When Nb3B4 (Immm) (under biaxial strain of -2.4% in the (100) plane) is calculated with DFT (r2SCAN), the volume is 10 Å^3/atom. In the lab, unstrained Nb3B4 (Immm) shows a volume of 10.97 Å³/atom (diffraction).

When YSnN2 (R-3m) is calculated with DFT-PBEsol, the volume is 14 Å^3/atom.

We ran SOGGA on Rb2CdF2I2 (I4/mmm) (under biaxial strain of -1.5% in the (001) plane) and found that its volume is 27 Å^3/atom.

We ran AM05 on ordered FeAl0.75Ga0.25Ge (I4mm) and found that its volume is 14 Å^3/atom.

We ran WC on ordered Ba0.5Sr0.5AgZn (P-3m1) and found that its volume is 26 Å^3/atom.

We ran PBEsol+D3(BJ) on BaZnO2 (Cmcm) (under biaxial strain of +2% in the (010) plane) and found that its volume is 15 Å^3/atom. Experiment gives unstrained BaZnO2 (P3121) a volume of 16.84 Å³/atom (diffraction).

When ZnLaRu2Ge2 (P4mm) is calculated with PET-OMat-S (machine-learned potential), the volume is 19 Å^3/atom.

When ordered MgHf0.5Zr0.5N2 (P2/m) (under biaxial strain of +2.4% in the (010) plane) is calculated with MS1, the volume is 12 Å^3/atom.

We ran rMS-RPBEl on NbW (Pm-3m) and found that its volume is 17 Å^3/atom.

When Hf2CoCuGe2 (P3m1) is calculated with HISS+SOC, the volume is 15 Å^3/atom.

We ran DFT (r2SCAN) on TaAgGe2 (P4/nmm) and found that its volume is 17 Å^3/atom.

When LaSeO (Cmce) is calculated with r2SCAN+D3(BJ)-ATM, the volume is 21 Å^3/atom.

When SnPtGe (F-43m) is calculated with AM05, the volume is 20 Å^3/atom.

We ran r2SCAN+D4 on Rb2AsBr5 (I4mm) and found that its volume is 36 Å^3/atom.

When SiGe3O8 (P-4) is calculated with DFT (r2SCAN), the volume is 16 Å^3/atom.

When wolframite-type ScTaO4 (+2% strain applied along the [100] axis) is calculated with r2SCAN+D3(BJ), the volume is 12 Å^3/atom.

When ZnI2 (P-3m1) is calculated with BEEF-vdW, the volume is 36 Å^3/atom.

When V5Mo3 (P4/mmm) is calculated with HSEsol+SOC, the volume is 13 Å^3/atom.

When Fe6ZnSi (P4/mmm) is calculated with PET-OMat-S (machine-learned potential), the volume is 11 Å^3/atom.

We ran hybrid DFT (HSE06) on Rb4PbP2 (R-3m) and found that its volume is 45 Å^3/atom.

When AlBN2 (P-4m2) (6 GPa) is calculated with PET-OMAD-S (machine-learned potential), the volume is 8 Å^3/atom.

When LaAuGa6 (P4/mmm) (under biaxial strain of -1% in the (100) plane) is calculated with PET-OMat-S (machine-learned potential), the volume is 20 Å^3/atom.

When HfThCl8 (I-4m2) is calculated with DFT (r2SCAN), the volume is 25 Å^3/atom.

When K2SiAs2 (Ibam) is calculated with PBEsol+D3(BJ), the volume is 27 Å^3/atom.